DFT results

| Formula | Symmetry | Theory | Result | experiment |
|---|---|---|---|---|
| K2 Se6 Sn2 Zn1 | P4/ncc, No. 130 | r2SCANh | cell volume per atom 30.7 A^3/atom | volume = 29.55 Å³/atom (293 K, diffraction) |
| Cs1 S2 Sb1 | P2₁/c, No. 14 | DFT-HSE06 | computed min. direct gap 2.76 eV | - |